CoPdRu₂Si₆W₂ [#42]
functional: LDA
remark: doubtful: it includes the strain energy of another functional's geometry
WRuCoSi₃–WRuPdSi₃ mixing energy (Pmm2 endmembers as reference): -9.080 meV atom⁻¹

CrMo₂ [#164], (0001) slab, 7.9 Å thick
functional: SOGGA
specific surface energy: 3.5 J m⁻²

disilver selenide [#62], (010) slab, 9.6 Å thick
functional: HISS+SOC
computed energy gap: 1.8 eV
measured: bulk Ag2Se (phase not stated): band gap = 0.15 eV (298 K, direct)

ordered In₀.₂₅Al₀.₇₅Sb [#160], (112̄0) slab, 4.4 Å thick
functional: PET-OMAD-S+D3(BJ) (machine-learned potential)
specific surface energy: 0.7 J m⁻²

B₆Co₂₁Mn₂ [#225], C dopant on a B site, substituted fraction x = 1/6
functional: r2SCAN
DOS within ~0.4 eV of EF: 0.900 states/eV per atom
near-EF spin polarization: -53.58 %
total magnetic moment per cell: 36.68 Bohr magnetons
max. atomic spin moment ms: 3.595 Bohr magnetons

AgAlCu₂Ni₁₂ [#2]
functional: SevenNet-l3i5 (machine-learned potential)
E_form: 0.0 eV atom⁻¹

AlAs₂In₂N [#156], (112̄0) slab, 3.9 Å thick
functional: r2SCAN
specific surface energy: 0.5 J m⁻²

Y5Ge3 [Fmmm], neutral C interstitial, 32-atom cell, Y-rich
functional: LDA
remark: doubtful: it includes the strain energy of another functional's geometry
E_f: 0.3 eV

Au₃C₆KN₆Ni [#149]
functional: HSE06
a: 7.168 angstrom
unit-cell edge length c: 7.455 angstrom
measured: a = 6.753, c = 7.752 Å (100 K, X-ray diffraction)

Fe7CoB4 [Amm2], neutral Co-on-Fe antisite (site 5 of 5), 36-atom cell, from the pure elements
functional: r2SCAN
E_f: 0.2 eV

AgInPd₅Sb [#107]
functional: HSE06
mean atomic volume: 17 Å³ per atom

FeSi-type AlPt, Si dopant on a Pt site, Si doping level: 6.25%
functional: MS0
DOS within ~0.4 eV of EF: 0.218 states/eV per atom